Q: What does PBE+D3(BJ) give for SnGe₂SiO₈ (No. 44) (biaxial ε∥ = +3%, (100) plane)?
A: The calculated band gap is 1.21 eV.

Q: What does PBEsol give for Zr₄C₃N (No. 221)?
A: The density of states within about 0.2 eV of the Fermi level is 0.198 states/eV per atom.

Task: estimate the vdW-DF-cx result for L12 Ir₃Zr (No. 221).
Answer: calculated band gap 0.00 eV

Q: What does PBE give for SnO₂ (No. 137) (remark: doubtful)?
A: The static dielectric constant is 111.8.
Experimentally, SnO2 (cassiterite, P42/mnm) has a static permittivity of 14 (natural mineral grains).

Task: estimate the LDA result for ordered Zr₀.₅Ti₀.₅O₂ (No. 115) (at a pressure of 10 GPa) (remark: doubtful).
Answer: electron effective mass 0.87 m_e

Q: What does HSE06 give for TaCrO₄ (No. 65) (biaxial ε∥ = -1%, (001) plane) (remark: doubtful: the step to a band edge, which was taken from another method's bands, may not hold here)?
A: The calculated band gap is 2.30 eV.
Experimentally, unstrained TaCrO4 (alloy, P42/mnm) has a band gap of 2.82 eV (UV-vis diffuse reflectance).

Task: estimate the rev-vdW-DF2 result for AlAuS₂ (No. 123) (biaxial ε∥ = +1%, (010) plane).
Answer: lattice constant c 5.167 Å, density 6.769 g/cm³, mean distance to the nearest neighbour 2.584 Å, shortest distance from Au to its first shell of neighbours 2.584 Å, longest distance from Au to its first shell of neighbours 2.615 Å and strain normal to the (010) plane -0.997 %

Q: What does PBE give for 2H-SiC (wurtzite starting geometry) (remark: doubtful: it includes the strain energy of another functional's geometry)?
A: The energy relative to the R3m structure is 3.52 meV/atom.

Task: estimate the vdW-DF2 result for ZrHfGe₂O₈ (No. 12) (at the lattice parameters of HfZrTi₂O₈) (remark: doubtful).
Answer: electron effective mass 0.89 m_e

Q: What does revPBE give for SnCdO₂ (No. 99)?
A: The calculated smallest direct gap is 1.142 eV.

Q: What does SevenNet-l3i5 (machine-learned potential) give for Fe₂BiTiO₆ (No. 146) (biaxial ε∥ = +4.5%, (0001) plane)?
A: The volume is 12.5 Å³/atom.

Q: What does PBE give for spinel Cr₂CdS₄ (No. 227) (biaxial ε∥ = +1%, (001) plane)?
A: The density is 4.145 g/cm³, the mean distance to the nearest neighbour is 2.436 Å, the shortest distance from Cr to its first shell of neighbours is 2.420 Å, the longest distance from Cr to its first shell of neighbours is 2.434 Å and the strain normal to the (001) plane is -1.221 %.
As measured, unstrained Cr2CdS4 (spinel, Fd-3m) has a density of 4.23 g/cm³.

Q: What does Stillinger-Weber (force field) give for Zn₄Hg₄S₇Se (No. 156) (-4.5% axial strain in the [0001] direction)?
A: The volume is 22.5 Å³/atom.

Q: What does PBEsol give for SbAlNP (No. 156)?
A: The calculated band gap is 0.00 eV.

Q: What does vdW-DF2 give for ZrSe₂ (No. 164)?
A: The lowest optical phonon at the zone centre (negative if imaginary) is 63.04 cm⁻¹.

Q: What does PBEsol give for TiZrPb₂O₆ (No. 160) (remark: doubtful: it includes the strain energy of another functional's geometry)?
A: The energy relative to the Amm2 structure is -5.19 meV/atom.

Q: What does PBEsol give for PdPtSi₂ (No. 11)?
A: The lattice constant a is 5.542 Å, the lattice constant b is 3.562 Å, the lattice constant c is 5.967 Å, the density is 10.08 g/cm³, the mean distance to the nearest neighbour is 2.425 Å and the β of the conventional cell is 90.13 °.

Q: What does PBE give for HfRuPb₂O₆ (No. 87) (remark: doubtful: it includes the strain energy of another functional's geometry)?
A: The formation energy is -1.70 eV/atom.

Task: estimate the PET-OMAD-S (machine-learned potential) result for cubic ZrBaO₃ (No. 221).
Answer: volume 14.6 Å³/atom
In experiments on it, the volume is 14.73 Å³/atom (diffraction).

Q: What does MEAM (force field) give for CoFe₃ (No. 65)?
A: The volume is 11.6 Å³/atom.

Q: What does HSEsol give for AlYLa₂O₆ (No. 123)?
A: The calculated smallest direct gap is 3.233 eV.

Q: What does PBEsol give for B2 GaRu?
A: The density is 10.61 g/cm³, the mean distance to the nearest neighbour is 2.590 Å, the lattice constant a is 2.990 Å and the mean distance from the Ga site to its 8 nearest neighbours is 2.590 Å.
Experimentally, GaRu (Pm-3m) has a = 3.01 Å (CsCl type).

Task: estimate the PBE result for chalcopyrite AlAgS₂ (No. 122).
Answer: elastic constant C33 73.07 GPa, elastic constant C44 9.25 GPa, Poisson's ratio (Hill average) 0.406, longitudinal speed of sound in a polycrystal 4.635 km/s, transverse speed of sound in a polycrystal 1.840 km/s and elastic Debye temperature 222.0 K

Task: estimate the PBE result for Rh2O3(III)-type In₂O₃ (biaxial ε∥ = -3%, (001) plane).
Answer: lattice constant a 5.421 Å, lattice constant b 5.605 Å, lattice constant c 16.75 Å, density 7.247 g/cm³, mean distance to the nearest neighbour 2.126 Å and shortest distance from O to its first shell of neighbours 2.113 Å
Experiment gives unstrained In2O3 (phase not stated) a density of 7.179 g/cm³ (cubic).

Q: What does PBEsol give for B2 MnNi (at a pressure of 4 GPa)?
A: The magnetic moment is 2.14 μB/atom.

Q: What does PBE give for TaW2 (Fmmm) (+1.2% uniaxial strain along [001])?
A: The calculated band gap is 0.00 eV.

Task: estimate the LDA result for SrFeCO2 (P4/mmm) (no spin) (remark: doubtful: it includes the strain energy of another functional's geometry).
Answer: energy relative to the ferromagnetic start 181.1 meV per Fe atom

Task: estimate the PBE0@PBE result for Cd4S3Te (Amm2) (+3% biaxial strain in the (010) plane).
Answer: calculated band gap 1.75 eV

Q: What does revPBE+D3(BJ) give for SnGeSi₂O₈ (No. 143)?
A: The calculated band gap is 3.64 eV.

Q: What does MACE-MPA-0 (machine-learned potential) give for Ni₃Co₃Mn₂ (No. 115) (-1% axial strain in the [001] direction)?
A: The energy relative to the unstrained cell is 0.608 meV/atom and the uniaxial stress, positive in tension is -1.666 GPa.

Task: estimate the r2SCAN+rVV10 result for Al₂O₂Se (No. 139).
Answer: formation energy -2.08 eV/atom

Q: What does PBE+U give for CuGd₂RbS₄ (No. 63)?
A: The lattice constant a is 4.027 Å, the lattice constant b is 13.92 Å and the lattice constant c is 13.91 Å.
In the lab, it shows a = 4.003, b = 13.71, c = 13.815 Å (153 K, diffraction, on the paper's own axes).